1. (0 0 1) tetragonal Ag$_8$Al surface (No. 139), thickness t = 8.1 Å: r2SCAN meta-GGA (remark: doubtful: the k-mesh, or the interpolation on it, may be too coarse) density of states within about 0.2 eV of the Fermi level 0.362 states/eV per atom
2. BaAg2Ge2, (100) film, about 9 Å thick, with Cd for the outermost Ag: HSE06 hybrid DFT theoretical band gap 0.00 eV
3. tetragonal Sc$_5$PSe$_4$ (No. 87): PET-OMAD-S (machine-learned potential) bulk modulus 89 GPa
4. InAl3PAs3 (R3m), Ti substituting for In, 1 in 4: vdW-DF-cx net spin moment of the cell 1 μB, largest spin moment on one atom 0.761 μB
5. (1 1 0) tetragonal Nb$_3$Ag$_2$ surface (No. 139), thickness t = 9.5 Å: PET-MAD-S 1.6 (machine-learned potential) surface energy 1.78 J/m2
6. monoclinic Mg$_2$Cd$_3$SSe$_4$ (No. 8): M06-SX onset of strong absorption (10 per μm) 3.535 eV, reflectance at 589 nm 17.33 %, refractive index at 589 nm 2.426, extinction coefficient at 589 nm 0.006, refractive index at 193 nm 2.427, extinction coefficient at 193 nm 1.657
7. TiRhAs, (110) surface slab, ≈8-Å-thick layer, indices in the ordered crystal's lattice basis: DFT (PBEsol) lattice constant a 4.118 Å, lattice constant b 5.824 Å, mean distance to the nearest neighbour 2.446 Å, height between the outermost atoms 6.372 Å
8. Co3Sn2S2 (R-3m): DFT (PBEsol) lattice constant a 5.290 Å, lattice constant c 12.98 Å; vs measured: a = 5.359, c = 13.115 Å (rhombohedral shandite-type, 10 K, hexagonal setting, neutron powder diffraction)
9. orthorhombic Co$_2$CuAgAl$_4$ (No. 21): r2SCAN+rVV10 formation energy -0.25 eV/atom
10. monoclinic Sn$_2$Si$_5$C (No. 6): r2SCAN meta-GGA density of states within about 0.4 eV of the Fermi level 0.109 states/eV per atom
11. silicon diarsenide, neutral Si vacancy (V$_\text{Si}$) (site 2 of 2) in a sheet, 48-atom simulation cell: HISS theoretical widest gap near the Fermi level 1.195 eV, theoretical gap between filled and empty levels 1.195 eV
12. wurtzite aluminum nitride, Au on the Al site (Au$_\text{Al}$), 1/36 substitution: SOGGA net spin moment of the cell 2 μB, largest spin moment on one atom 0.547 μB
13. (1 0 1) tetragonal Sn$_4$SbAs$_2$ surface (No. 121), thickness t = 15.7 Å: DFT (PBEsol) density of states within about 0.2 eV of the Fermi level 0.411 states/eV per atom
14. rhombohedral ordered Mg$_{0.5}$Hg$_{0.5}$O (No. 166): HSE06 hybrid DFT theoretical band gap 3.29 eV
15. cubic ScNi$_4$Cu (No. 216), neutral Ni vacancy (V$_\text{Ni}$), 24-atom simulation cell: r2SCAN meta-GGA (remark: doubtful: the cells may be in different spin or electronic states, so their differences needn't come from the stated change) density of states within about 0.4 eV of the Fermi level 0.810 states/eV per atom
16. monoclinic TlHfS$_2$F (No. 11): HLE16 (remark: doubtful) mean electron effective mass 1.00 m_e
17. hexagonal Ca$_2$PdCuP$_2$ (No. 187): HISS (remark: doubtful) density of states within about 0.4 eV of the Fermi level 0.164 states/eV per atom
18. MgSn4Te5 (R-3m): r2SCAN meta-GGA (remark: doubtful: the gap is so narrow that the bands may be crossed or inverted) theoretical smallest direct gap 0.323 eV
19. MoTlOCl4 (C2), sheet, 1 layer: rVV10 largest spin moment on one atom 0.462 μB
20. Y2Pt2In (P4/mbm), (100) surface, 3.8 Å film: r2SCAN meta-GGA mean distance to the nearest neighbour 2.654 Å, distance between the film's outermost nuclei 2.872 Å, shortest distance between two atoms 2.611 Å
21. monoclinic Mg$_3$Au$_2$Ag$_2$ (No. 12), In on the Mg site (In$_\text{Mg}$) (next to 2 Ag, 6 Au and 6 Mg), 1/12 substitution: HSE06 hybrid DFT substitution energy 0.50 eV
22. tetragonal YMnNiGe$_2$ (No. 119): SevenNet-0 (machine-learned potential) volume 16.6 Å³/atom
23. Pd7SiAl8 (Cmmm), middle pair: r2SCAN meta-GGA shortest distance between the two Si atoms 4.313 Å
24. rhombohedral BaAu$_3$Si (No. 146): SG4 density of states within about 0.4 eV of the Fermi level 0.343 states/eV per atom
25. A15 Nb3Sn (Pm-3n), Pd substituting for Nb, 1 in 24: HISS density of states within about 0.4 eV of the Fermi level 0.680 states/eV per atom
26. monoclinic Ga$_3$Al$_3$N$_2$P$_4$ (No. 6), Ge on the Ga site (Ge$_\text{Ga}$) (next to 3 N), 1/6 substitution: PET-OMAD-S (machine-learned potential) substitution energy 1.27 eV
27. M-type lutetium tantalate, As on the Ta site (As$_\text{Ta}$), 1/4 substitution: HSE06 hybrid DFT theoretical widest gap near the Fermi level 5.995 eV, theoretical gap between filled and empty levels 5.995 eV
28. orthorhombic Cs$_2$AgAuBr$_5$Cl (No. 42): r2SCAN meta-GGA formation energy -1.22 eV/atom
29. CoPt3Ni2 (Cmmm), (010) surface, 11.4 Å film: WC density of states within about 0.2 eV of the Fermi level 1.304 states/eV per atom, spin polarisation near the Fermi level -57.33 %, largest spin moment on one atom 2.046 μB
30. CoAg3Zn4 (P4/mmm): DFT-LDA density of states within about 0.2 eV of the Fermi level 0.330 states/eV per atom
31. (1 0 0) monoclinic InGa$_2$P$_3$ surface (No. 5), thickness t = 11.8 Å: r2SCAN+D3(BJ)-ATM+SOC ionization energy 5.42 eV
32. orthorhombic YNiIn$_2$ (No. 63): HSE06 hybrid DFT formation energy -0.56 eV/atom